With rVV10, we obtain for monoclinic ordered Ca2Ta0.5Nb0.5N3 [C2] a calculated smallest direct gap of 1.441 eV.
With PBEsol+D3(BJ), we obtain for hexagonal LaCuO2 [P63/mmc] a calculated smallest direct gap of 2.425 eV.
With HSE06, we obtain for trigonal RaCd2Sb2 [P-3m1] (at 2 GPa) a calculated smallest direct gap of 0.610 eV.
With WC, we obtain for trigonal InAl5As3P3 [P3m1] a calculated smallest direct gap of 1.145 eV.
Calculations on rhombohedral YAl3O6 [R3] with HISS yield a calculated smallest direct gap of 8.128 eV.
With MGGAC, we obtain for Rb2AuF [Cmcm] a calculated smallest direct gap of 0.307 eV.
Calculations on HP-bismuth sesquioxide [P31c] with HSE06 yield a calculated smallest direct gap of 2.731 eV. In experiments on Bi2O3 (β, tetragonal, P-421c), the band gap is 2.58 eV.
Calculations on monoclinic ZnSiPSb [Cc] (+0.75% (001) biaxial strain) with r2SCAN yield a calculated smallest direct gap of 1.032 eV.
With B1WC, we obtain for tetragonal ScZrTaO6 [P42nm] (-2.4% (001) biaxial strain) a calculated smallest direct gap of 4.895 eV.
Calculations on 2H-carborundum [P63mc] ([1-100]–[0001] shear strain: +4.5%) with B3LYP yield a calculated smallest direct gap of 5.769 eV. In experiments on unstrained SiC (cubic, F-43m), the smallest direct gap is 6.0 eV (300 K).
With HSEsol+SOC, we obtain for cubic Na2LiTlCl6 [Fm-3m] a calculated smallest direct gap of 2.854 eV.
Calculations on tetragonal BeZnS2 [I-42d] with HSE06 yield a calculated smallest direct gap of 4.168 eV.
With PBEsol, we obtain for Mg2Cd2ZnTe5 [I-4m2] a calculated smallest direct gap of 1.263 eV.
With OFR2, we obtain for trigonal ordered ZnS0.5Se0.5 [P3m1] (+0.5% (0001) biaxial strain) a calculated smallest direct gap of 1.694 eV.
With HSE06, we obtain for 2H delafossite YCuO2 ([11-20]–[1-100] shear strain: +3.6%) a calculated smallest direct gap of 4.081 eV.
With M08-HX, we obtain for 2H-Si0.5Ge0.5 (-1.2% (0001) biaxial strain) a calculated smallest direct gap of 3.649 eV.
With evGW0@PBEsol, we obtain for monoclinic C2Cl4S2 [P21/c] (at 6 GPa) a calculated smallest direct gap of 4.675 eV.
With GW (G0W0 from r²SCAN), we obtain for rhombohedral indium gallium zinc oxide (InGaZnO4) [R3m] a calculated smallest direct gap of 3.090 eV. Measurements on InGaZnO4 (R-3m) find a band gap of 3.27 eV (powder, optical gap).
With r²SCAN+D3(BJ)-ATM+SOC, we obtain for monoclinic LaLu3N2Se2F2 [Cm] (+0.5% (010) biaxial strain) a calculated smallest direct gap of 2.152 eV.
Calculations on orthorhombic RbCa2TaO5 [Immm] with evGW0@r²SCAN yield a calculated smallest direct gap of 5.687 eV.
Calculations on SnGe2SiS8 [P-4] (on the lattice of SnGe2SiSe8) with HISS yield a calculated smallest direct gap of 4.155 eV.
With DD-r²SCANH, we obtain for wurtzite beryllium selenide (+3% (11-20) biaxial strain) a calculated smallest direct gap of 5.199 eV. When unstrained BeSe (zincblende, F-43m) is measured, the smallest direct gap is 5.5 eV (direct gap at zone centre).
Calculations on monoclinic TaGaSeCl4 [C2] (-3% [100] uniaxial strain) with HSE06 yield a calculated smallest direct gap of 2.638 eV.
Calculations on cubic barium fluorozirconate (BaZrF6) [Fm-3m] (using the SrZrF6 cell parameters) with DD-RSH-CAM yield a calculated smallest direct gap of 13.68 eV.
Calculations on tetragonal AuAlSe2 [I-42d] with evGW0@r²SCAN yield a calculated smallest direct gap of 1.199 eV.
With r²SCAN+rVV10, we obtain for β-HfNBr [R-3m] a calculated smallest direct gap of 2.741 eV.
Calculations on orthorhombic LaO2 [Immm] with TASK yield a calculated smallest direct gap of 4.391 eV.
With CAM-B3LYP, we obtain for rhombohedral GaAl2B2N5 [R3m] a calculated smallest direct gap of 8.263 eV.
Calculations on TeO2 [Fdd2] (at 5 GPa) with Hartree-Fock yield a calculated smallest direct gap of 12.84 eV. In experiments on TeO2 (alpha-TeO2 (paratellurite), P41212) at ambient pressure, the smallest direct gap is 3.79 eV (powder, diffuse reflectance spectroscopy).
With DD-r²SCANH, we obtain for rhombohedral Li2TlAsI6 [R-3] (-1% [0001] uniaxial strain) a calculated smallest direct gap of 2.979 eV.
With DD-RSH-CAM, we obtain for r-BN [R3m] (-1% biaxial strain in the (0001) plane) a calculated smallest direct gap of 7.399 eV. In experiments on BN (hexagonal (layered), P63/mmc), the smallest direct gap is 6.42 eV (film, 300 K, photocurrent excitation spectroscopy).
With r²SCAN+D3(BJ), we obtain for tetragonal lithium orthoarsenate (Li3AsO4) [I-42m] a calculated smallest direct gap of 5.447 eV.